HSE06 run on Ga2InSb2 (P-3m1) finished: computed energy band gap = 0.00 eV
HSE06 run on RbNaPH (P3m1) finished: computed energy band gap = 1.81 eV
r2SCAN+D3(BJ) run on alpha-Bi2SeO5, -1.6% equibiaxial strain in (100) finished: computed energy band gap = 3.36 eV
ωB97X run on Al2 In1 N3 (P-3m1, No. 164), at p = 1.5 GPa finished: computed energy band gap = 8.73 eV
HSE06 run on Si2 Ti2 W1 (P4/mbm, No. 127) finished: computed energy band gap = 0.00 eV
HSE06 run on BaSi2 (P6/mmm), +1% uniaxial strain along [11-20] finished: computed energy band gap = 0.00 eV [expt.: unstrained BaSi2 (Pnma): band gap = 1.3 eV]
MS0 run on Ba2ZrPbO6 (Fm-3m) finished: computed energy band gap = 2.53 eV
SG4 run on Mo2 Nb3 (Fmmm, No. 69) finished: computed energy band gap = 0.00 eV
r²SCAN run on AlB3P4 (Cm), -0.8% biaxial strain in the (010) plane finished: computed energy band gap = 0.81 eV
HISS run on PdMn7 (Fm-3m), -2% biaxial strain in the (001) plane finished: computed energy band gap = 0.00 eV
HSE06+D3 run on Hf1 I8 Zr3 (R3m, No. 160) finished: computed energy band gap = 0.92 eV
HSEsol run on Mg1 Sc1 Ti1 (I4mm, No. 107) finished: computed energy band gap = 0.00 eV
PBEsol+DMFT run on WC-type RuB, +2.4% equibiaxial strain in (11-20) finished: computed energy band gap = 0.00 eV
r2SCAN+D3(BJ) run on Br1 Ga2 I3 (C2, No. 5) (remark: doubtful: it relaxed to a cell whose proportions differ from the given one's by over 8%) finished: computed energy band gap = 2.16 eV
PBEsol run on Br1 Ca1 Cl5 Mg1 Tl2 (P1, No. 1) (remark: doubtful: the cells may differ in a second way, such as a distortion that only some of them made, so their differences needn't come from the stated change) finished: computed energy band gap = 3.63 eV
rev-vdW-DF2 run on S4 Se6 Sn3 Zr2 (P3m1, No. 156) finished: computed energy band gap = 0.32 eV
rSCAN run on F3 Sb1 (Cmcm, No. 63) finished: computed energy band gap = 4.14 eV [expt.: F3 Sb1 (Ama2): optical gap = 4.3 eV (UV-vis-NIR absorption edge)]
GAM run on Mg1 Pt2 Sn1 Sr1 (I-4m2, No. 119) finished: computed energy band gap = 0.00 eV
HSE06 run on Al1 N1 (R3m, No. 160), at p = 7.5 GPa finished: computed energy band gap = 5.17 eV [expt.: Al1 N1 (P63mc) at ambient pressure: band gap = 6.28 eV]
HSE06 run on Fr2 S2 Se1 (Cmc21, No. 36) finished: computed energy band gap = 2.16 eV
rMGGAC run on Cd3 S1 Se3 Sn1 (R3m, No. 160), at p = 1.5 GPa (remark: doubtful: so small a gap may close between the k-points) finished: computed energy band gap = 0.03 eV
HSE06 run on Mo1 Nb1 Si3 Ti3 (P4mm, No. 99) finished: computed energy band gap = 0.00 eV
HSE06 run on Na2 O6 Se1 Si1 (R3, No. 146), +2.25% equibiaxial strain in (11-20) finished: computed energy band gap = 4.87 eV
HSE06 run on Zn3HgSSeTe2 (Cm) finished: computed energy band gap = 1.28 eV
PBEsol run on 10H-SiC (P3m1, No. 156), at p = 8 GPa finished: computed energy band gap = 1.89 eV [expt.: SiC (phase not stated) at ambient pressure: band gap = 2.86 eV (single crystal, 300 K, optical absorption)]
DD-r2SCANH+SOC run on Al1 Mg2 Nb1 O6 (I4/m, No. 87) finished: computed energy band gap = 6.13 eV
HSE06 run on Ag1 Na3 Te1 (P63/m, No. 176) finished: computed energy band gap = 0.00 eV
HSE06 run on Cl4 Hf1 (I41/amd, No. 141) finished: computed energy band gap = 4.19 eV
vdW-DF2 run on YSc2InN4 (P4mm), +1.5% biaxial strain in the (001) plane finished: computed energy band gap = 0.51 eV
HSE06 run on Mg2YSbO6 (R-3), on the lattice of Mg2BiSbO6 finished: computed energy band gap = 5.26 eV
HSE06 run on Ir2 Ta1 Zr5 (P-4m2, No. 115) finished: computed energy band gap = 0.00 eV
RS-DDH run on GeF4 (I-43m) finished: computed energy band gap = 12.13 eV